Simulation summary

DFT (PBEsol) gives a neutral Sn vacancy in SnSiO4 in P-421m (24-atom cell) (remark: doubtful: the cell isn't fully relaxed) a calculated largest spacing between adjacent energy levels near the Fermi level of 2.156 eV and a calculated ε(lowest unoccupied) − ε(highest occupied) of 0.000 eV.
GFN1-xTB (tight binding) gives a neutral W-on-Mo antisite (site 3 of 3) in WMo3S8 in Pmm2 (24-atom cell) (remark: doubtful: it relaxed to a cell whose proportions differ from the given one's by over 8%) a calculated largest spacing between adjacent energy levels near the Fermi level of 1.204 eV and a calculated ε(lowest unoccupied) − ε(highest occupied) of 1.204 eV.
DFT (PBEsol) predicts that a neutral phosphorus monovacancy (VP) (site 3 of 4) in In3Al3P4As2 in Cm (36-atom cell) has a calculated largest spacing between adjacent energy levels near the Fermi level of 0.670 eV and a calculated ε(lowest unoccupied) − ε(highest occupied) of 0.000 eV.
r2SCAN meta-GGA gives a zinc-for-aluminum substitution (ZnAl) in In2GaAlO6 in P-6m2 (1 in 4) a calculated largest spacing between adjacent energy levels near the Fermi level of 2.136 eV and a calculated ε(lowest unoccupied) − ε(highest occupied) of 0.000 eV.
DFT-LDA gives neutral antisite aluminum on the indium sublattice (AlIn) in InAlN2 in P3m1 (36-atom cell) a calculated largest spacing between adjacent energy levels near the Fermi level of 1.155 eV and a calculated ε(lowest unoccupied) − ε(highest occupied) of 1.155 eV. When Al0.5In0.5N (alloy, wurtzite, P63mc) is measured, the optical gap is 2.56 eV (film, sputtered on sapphire, degenerate n-type 10^20-10^21 cm-3, Burstein-Moss shifted).
HSE06 hybrid DFT gives Hf3ZrS8 in C2/m a calculated largest spacing between adjacent energy levels near the Fermi level of 1.537 eV and a calculated ε(lowest unoccupied) − ε(highest occupied) of 1.537 eV.
HSE06 hybrid DFT gives a neutral selenium monovacancy (VSe) in a sheet of HfSe2 (under +1% of biaxial strain in its plane, 36-atom cell) a calculated largest spacing between adjacent energy levels near the Fermi level of 1.379 eV, a calculated ε(lowest unoccupied) − ε(highest occupied) of 0.131 eV and a maximum site-projected spin moment of 0.000 μB.
r2SCAN meta-GGA predicts that cubic WO3 has a calculated largest spacing between adjacent energy levels near the Fermi level of 0.910 eV and a calculated ε(lowest unoccupied) − ε(highest occupied) of 0.910 eV. In experiments on WO3 (monoclinic, P21/c), the band gap is 2.8 eV.
r2SCAN+D3(BJ) predicts that rhombohedral Ca3SiO5 has a calculated largest spacing between adjacent energy levels near the Fermi level of 3.616 eV and a calculated ε(lowest unoccupied) − ε(highest occupied) of 3.616 eV.
HSE06 hybrid DFT predicts that a nanosheet of W12PS11Se12 has a calculated largest spacing between adjacent energy levels near the Fermi level of 1.425 eV, a calculated ε(lowest unoccupied) − ε(highest occupied) of 0.609 eV and a maximum site-projected spin moment of 0.182 μB.
r2SCAN meta-GGA predicts that neutral lithium in an interstitial position (Li_i) in Ba2LaTaO6 in R-3 (30-atom cell) has a calculated largest spacing between adjacent energy levels near the Fermi level of 4.250 eV and a calculated ε(lowest unoccupied) − ε(highest occupied) of 0.000 eV.
mBJ gives a neutral silicon monovacancy (VSi) (site 1 of 3) in Ge3Si in Cm (36-atom cell) a calculated largest spacing between adjacent energy levels near the Fermi level of 0.350 eV and a calculated ε(lowest unoccupied) − ε(highest occupied) of 0.000 eV.
DFT (PBE) gives WMoSe4 in P-3m1 a calculated largest spacing between adjacent energy levels near the Fermi level of 0.761 eV and a calculated ε(lowest unoccupied) − ε(highest occupied) of 0.761 eV. As measured, Mo0.5W0.5Se2 (monolayer, P63/mmc) has an optical gap of 1.57 eV (monolayer, 300 K, photoluminescence).
DFT (PBEsol) predicts that a neutral gallium monovacancy (VGa) (site 3 of 3) in InGa5P6 in Cm (36-atom cell) has a calculated largest spacing between adjacent energy levels near the Fermi level of 1.297 eV and a calculated ε(lowest unoccupied) − ε(highest occupied) of 0.000 eV.
HSE06 hybrid DFT predicts that In4GaP3As2 in Cm has a calculated largest spacing between adjacent energy levels near the Fermi level of 0.956 eV and a calculated ε(lowest unoccupied) − ε(highest occupied) of 0.956 eV.
r2SCANh predicts that layered LiCoO2 in R-3m has a calculated largest spacing between adjacent energy levels near the Fermi level of 3.345 eV and a calculated ε(lowest unoccupied) − ε(highest occupied) of 3.345 eV.
DFT (PBEsol) predicts that a neutral oxygen monovacancy (VO) (3-fold site) in HfZr2TiO8 in P-42m (24-atom cell) has a calculated largest spacing between adjacent energy levels near the Fermi level of 2.627 eV and a calculated ε(lowest unoccupied) − ε(highest occupied) of 0.254 eV.
DFT (PBE) predicts that a carbon-for-nitrogen substitution (CN) in AlN in Fm-3m (3.7% C) (remark: doubtful: the moment doesn't fit the electron count, so bands are partly filled on this k-mesh) has a calculated largest spacing between adjacent energy levels near the Fermi level of 3.986 eV and a calculated ε(lowest unoccupied) − ε(highest occupied) of 0.000 eV. In the lab, undoped AlN (hexagonal, P63mc) shows a band gap of 5.9 eV (293 K).
B3LYP+D4 predicts that Cd substituting for Li in KLiSe in P4/nmm (1 in 16) has a calculated largest spacing between adjacent energy levels near the Fermi level of 2.658 eV and a calculated ε(lowest unoccupied) − ε(highest occupied) of 0.472 eV.
TPSS predicts that a chlorine-for-selenium substitution (ClSe) in zinc blende BeSe in F-43m (1 in 27) has a calculated largest spacing between adjacent energy levels near the Fermi level of 2.712 eV and a calculated ε(lowest unoccupied) − ε(highest occupied) of 0.000 eV. As measured, undoped BeSe (F-43m) has a band gap of 4.0 eV.
DFT (PBEsol) predicts that Al5P2As3 in R3m has a calculated largest spacing between adjacent energy levels near the Fermi level of 1.237 eV and a calculated ε(lowest unoccupied) − ε(highest occupied) of 1.237 eV.
PBE0 predicts that neutral oxygen in an interstitial position (O_i) in Cd5S4Se in R3m (30-atom cell) has a calculated largest spacing between adjacent energy levels near the Fermi level of 2.285 eV and a calculated ε(lowest unoccupied) − ε(highest occupied) of 2.285 eV.
HSE06@PBE gives SnSi2O6 in C2 a calculated largest spacing between adjacent energy levels near the Fermi level of 5.235 eV and a calculated ε(lowest unoccupied) − ε(highest occupied) of 5.235 eV.
DFT-LDA predicts that a phosphorus-for-oxygen substitution (PO) (site 3 of 3) in Ruddlesden–Popper Ba3Zr2O7 (1 in 14) has a calculated largest spacing between adjacent energy levels near the Fermi level of 1.704 eV and a calculated ε(lowest unoccupied) − ε(highest occupied) of 0.000 eV.